crystal; space group; system; experiment; theory; remark; result
ordered CGe0.5Si2.5; Cm, No. 8; -; -; DFT (PBE); -; E_form 0.44 eV/atom
Sn2GeSi5C4; Pm, No. 6; -; -; DFT (PBEsol); doubtful: the cell and its end members may not have kept one structure; energy relative to the composition-weighted average of Ge3Si5C4 and Sn3Si5C4 in their Pm forms 63.21 meV per atom
Sc4AlInN6; C2; C substituting for N (site 1 of 3), 1 in 24; -; DFT (PBE); -; "calculated largest energy gap near the Fermi level 0.877 eV; calculated energy separation between the highest filled and lowest empty states 0.000 eV"
Pt2PdNiSi4; Pm; Fe substituting for Ni, 1 in 4; -; r2SCAN meta-GGA; doubtful: it includes the strain energy of another functional's geometry; ΔE_sub 0.35 eV
InGaSSe; R3m, No. 160; -; -; r2SCAN meta-GGA; -; conduction-band effective mass 0.17 mₑ
C49 TiSi2; Cmcm; (100) surface, 3.5 Å film; -; r2SCAN meta-GGA; doubtful: it includes the strain energy of another functional's geometry; specific surface energy 2.19 J/m^2
CoCuSi2; Pmn2_1, No. 31; -; -; MACE-MPA-0 (machine-learned potential); -; incompressibility 141 GPa
BaSrIn2O5; Cc, No. 9; substitutional yttrium impurity at the barium site (Y_Ba), substituted fraction x = 1/4; -; DFT (PBE); doubtful; ΔE_sub -0.91 eV
α-molybdenum disilicide; -; -; formation enthalpy = -131.4 kJ/mol, or -0.454 eV/atom (298 K); WC; doubtful: it includes the strain energy of another functional's geometry; E_form -0.55 eV/atom
Ga5PAs4; Cm; neutral As vacancy (site 1 of 4), 30-atom cell, from the pure elements; -; r²SCAN+D3(BJ); doubtful: it includes the strain energy of another functional's geometry; formation energy E_f 3.80 eV
lithium tantalate (LiTaO3); Cmcm, No. 63; substitutional fluorine impurity at the oxygen site (F_O) (next to 2 Li and 1 Ta), dopant: F, 8.33%; -; DFT (PBEsol); doubtful: the moment doesn't fit the electron count, so bands are partly filled on this k-mesh; "total spin magnetic moment of the cell 0.591 Bohr magnetons; maximum site-projected spin moment 0.124 Bohr magnetons"
Zr2CN; P4/nmm, No. 129; -; -; DFT (PBEsol); -; "unit-cell parameter a 3.260 Å; lattice parameter c 9.251 Å; density ρ 7.043 g cm⁻³; mean NN distance 2.276 Å; minimum nearest-neighbour distance 2.246 Å"
Hf5Zr2N7; Immm, No. 71; substitutional tantalum impurity at the hafnium site (Ta_Hf) (site 3 of 3), dopant: Ta, 10%; -; DFT-LDA; -; electronic density of states near the Fermi level (within about 0.4 eV) 0.312 states/eV per atom
α-calcium(110) surface; -; 11.7 Å thick film; -; PET-OMat-S (machine-learned potential); -; specific surface energy 0.47 J/m^2
MnP-type NiSi; Pnma; (001) surface, 5.5 Å film; -; RPBE; doubtful: it includes the strain energy of another functional's geometry; specific surface energy 1.90 J/m^2
Ga2InAsSb2(11-20) surface; P3m1, No. 156; 8.6 Å thick film; -; revPBE+D3; -; E_vac − E_VBM 4.43 eV
HgGeBr6; -; two-dimensional structure; -; PET-OMat-S (machine-learned potential); -; E_form -0.58 eV/atom
ScNbSi2(100) surface; Pmn2_1, No. 31; 3.7 Å thick film; -; DFT (PBE); -; "mean NN distance 2.532 Å; distance between the top and bottom atomic planes of the slab 2.241 Å; minimum nearest-neighbour distance 2.421 Å"
calcium copper oxychloride (Ca2CuO2Cl2); I4/mmm, No. 139; (100) slab, 5.7 Å thick film; -; DFT (PBEsol); -; specific surface energy 0.94 J/m^2
H2ZnO2; P-3m1, No. 164; two-dimensional structure, 3-layer stack; -; HSE06@PBE; -; electron affinity 1.13 eV
Zr3Si3N8; R3, No. 146; neutral zirconium vacancy (V_Zr), 28-atom cell, chemical potentials of the pure elements; -; DFT (PBEsol); -; formation energy E_f 11.06 eV
Pt2GeSi; P21/m; (010) surface, 3.6 Å film; -; DFT (PBEsol); -; E_vac − EF 4.89 eV
Ca2PbO4; Pbam; (010) surface, 4.9 Å film; bulk Ca2PbO4 (orthorhombic, Pbam): band gap = 2.94 eV (powder); r2SCAN meta-GGA; -; calculated bandgap energy 2.25 eV
NiRu3Si8; Pm-3m, No. 221; -; -; SevenNet-0 (machine-learned potential); -; cell volume per atom 14.8 Å3/atom